Simulation summary

Task: estimate the HSE06 result for Zr<sub>4</sub>Ti (space group #166) (remark: doubtful: it includes the strain energy of another functional's geometry).
Answer: heat of formation 0.25 eV/atom

Task: estimate the PBEsol result for Al<sub>5</sub>NbTi<sub>2</sub> (space group #47).
Answer: compression modulus 124 GPa

Task: estimate the SCAN result for K2Na2GeO4 (space group C2/m) (remark: doubtful).
Answer: direction-averaged hole mass m<sub>h</sub> (harmonic mean) 1.217 mₑ

Q: What does PBEsol+U give for BVO<sub>4</sub> (space group #141) (on the lattice of BTaO4)?
A: The computed E<sub>g</sub> (direct) is 0.983 eV.

Q: What does MACE-MPA-0 (machine-learned potential) give for Cu3Zr2TiN6 (space group C2/m)?
A: The heat of formation is -0.59 eV/atom.

Task: estimate the LDA result for AlCuCo (space group #107) (-2.4% uniaxial strain along [110]).
Answer: average DOS within approximately ±0.2 eV of the Fermi level 0.539 states/eV per atom and average Fermi velocity 3.590 10⁵ m/s

Task: estimate the LDA result for ordered In<sub>0.6</sub>Ga<sub>0.2</sub>Al<sub>0.2</sub>As (space group Cm, monoclinic) (remark: doubtful: the gap is so narrow that the bands may be crossed or inverted).
Answer: computed band gap 0.09 eV

Task: estimate the PBEsol+D3 result for SnSrS<sub>3</sub> (space group #167).
Answer: direction-averaged hole mass m<sub>h</sub> (harmonic mean) 0.350 mₑ

Q: What does vdW-DF give for PtZrHfSe<sub>3</sub>STe<sub>2</sub> (space group #8) (remark: doubtful: the gap is so narrow that the bands may be inverted)?
A: The direction-averaged hole mass m<sub>h</sub> (harmonic mean) is 0.323 mₑ.

Q: What does PBEsol give for Ag<sub>2</sub>SrGeS<sub>2</sub>Se<sub>2</sub> (space group #5) (remark: without LO-TO splitting)?
A: The highest-frequency Γ mode without LO–TO splitting is 374 cm^-1.

Q: What does r2SCAN give for Mg<sub>2</sub>SO (space group #65) (+1.8% shear strain between [010] and [100])?
A: The computed band gap is 2.81 eV.

Q: What does MACE-MPA-0 (machine-learned potential) give for BiInScO<sub>2</sub> (space group #107) (+1.2% biaxial strain in the (001) plane)?
A: The V/N is 18.9 Å^3/atom.

Task: estimate the LDA result for Ba<sub>2</sub>GeSiN<sub>4</sub> (space group #82).
Answer: computed E<sub>g</sub> (direct) 2.560 eV

Q: What does r2SCAN give for MgNbNi2 (space group P4/mmm)?
A: The computed band gap is 0.00 eV.

Task: estimate the rMS-RPBEl result for Au<sub>4</sub>KRbP<sub>2</sub> (space group #82) (remark: doubtful: it relaxed to a cell whose proportions differ from the given one's by over 8%).
Answer: m<sub>e</sub>* 0.23 mₑ

Task: estimate the optB88-vdW result for Mo<sub>6</sub>V<sub>4</sub>TiZr (space group #12) (remark: doubtful: it includes the strain energy of another functional's geometry).
Answer: E<sub>mix</sub> (ref. TiV<sub>2</sub>Mo<sub>3</sub> and ZrV<sub>2</sub>Mo<sub>3</sub>, both Cmmm) 6.430 meV atom⁻¹

Task: estimate the LDA result for AgBaGe<sub>3</sub> (space group #107).
Answer: heat of formation -0.43 eV/atom

Q: What does PBEsol give for BaPdSe2O6 (space group C2/c) (remark: without LO-TO splitting)?
A: The highest-frequency Γ mode without LO–TO splitting is 827 cm^-1.

Experiment gives BeO (P63mc) a volume of 6.90 Å³/atom (diffraction).
Q: What does MACE-MPA-0 (machine-learned potential) give for alpha-BeO?
A: The V/N is 7.1 Å^3/atom.

Q: What does HSE06 give for TiPt6Pd (space group P4/mmm) (at 15 GPa)?
A: The computed band gap is 0.00 eV.

Task: estimate the r²SCAN+D3(BJ) result for CAsO<sub>3</sub> (space group #166).
Answer: direction-averaged hole mass m<sub>h</sub> (harmonic mean) 0.698 mₑ

Task: estimate the EAM (force field) result for Ti2W5 (space group R-3m).
Answer: V/N 16.4 Å^3/atom

Q: What does r2SCAN give for SnMo<sub>2</sub>Ti (space group #40)?
A: The average DOS within approximately ±0.2 eV of the Fermi level is 0.505 states/eV per atom.

Q: What does TM give for MgZrRuCu (space group P4mm) (remark: doubtful)?
A: The average DOS within approximately ±0.2 eV of the Fermi level is 0.673 states/eV per atom and the average Fermi velocity is 3.237 10⁵ m/s.

Task: estimate the vdW-DF result for PtCu (space group P4mm).
Answer: heat of formation -0.12 eV/atom

Q: What does PBEsol give for inverse Heusler CoMn<sub>2</sub>Si (space group #216) (remark: without LO-TO splitting)?
A: The highest-frequency Γ mode without LO–TO splitting is 336 cm^-1.

Task: estimate the r²SCAN+D3(BJ) result for SnTiSe<sub>4</sub> (space group #12) (+2.4% biaxial strain in the (100) plane, other dimensions held).
Answer: softest optical mode frequency at q = 0 (negative if unstable) -82.56 cm^-1

Experiment gives InAgTe2 (I-42d) a formation enthalpy of -123 kJ/mol.
Q: What does PBEsol give for InAgTe<sub>2</sub> (space group #115)?
A: The heat of formation is -0.21 eV/atom.

Task: estimate the r2SCAN result for chalcopyrite AlAgSe<sub>2</sub> (space group #122).
Answer: total (electronic + ionic) dielectric constant 8.5

Q: What does HSE06 give for Pt<sub>2</sub>MoW (space group #123) (on the lattice of WMoRh2)?
A: The softest optical mode frequency at q = 0 (negative if unstable) is 110.2 cm^-1.

Q: What does RS-DDH+SOC give for Ti<sub>3</sub>N<sub>2</sub>O<sub>3</sub> (space group #63)?
A: The computed band gap is 2.62 eV.

Q: What does PET-OMat-S (machine-learned potential) give for BaNiIn (space group P-6m2) (remark: without LO-TO splitting)?
A: The highest-frequency Γ mode without LO–TO splitting is 170 cm^-1.